DFT results

When a freestanding sheet of 2H-WS2 (thickness of 2 layers) is calculated with rev-vdW-DF2, the E_vac − E_CBM is 4.15 eV. In the lab, WS2 (R3m) shows an electron affinity of 3.62 eV (film, 1 layer, inverse photoemission with UPS). We ran PW91 on Li2TaNbO6 [R3] and found that its volume is 11.5 Å3/atom. When a (001) film of NiGe (about 9 Å thick, with Si for the outermost Ge) is calculated with DFT-PBEsol, the work function Φ is 4.44 eV. We ran DFT-r2SCAN on a (100)-oriented film of ZnO (ca. 11 Å thick) and found that its ionisation energy is 5.74 eV. We ran DFT-PBEsol on the (100) surface plane of HfSi2 [Fddd] (5.0 Å thick film) and found that its DOS within ~0.2 eV of E_F is 0.442 states/eV per atom. We ran MACE-MPA-0 (machine-learned potential) on neutral H in an interstitial position (H_{i}) in Tl3ClBr2 [P-6m2] (24-atom supercell, -2.4% in-plane biaxial strain, (0001)-oriented in the ordered crystal's frame, pure-element reservoirs) and found that its E_form is 1.55 eV. When Mg2PCl [P-6m2] is calculated with PBE0@PBE, the computed minimum direct band gap is 2.745 eV. When a freestanding sheet of ZrSnS4 is calculated with DFT (LDA), the ionisation energy is 6.68 eV.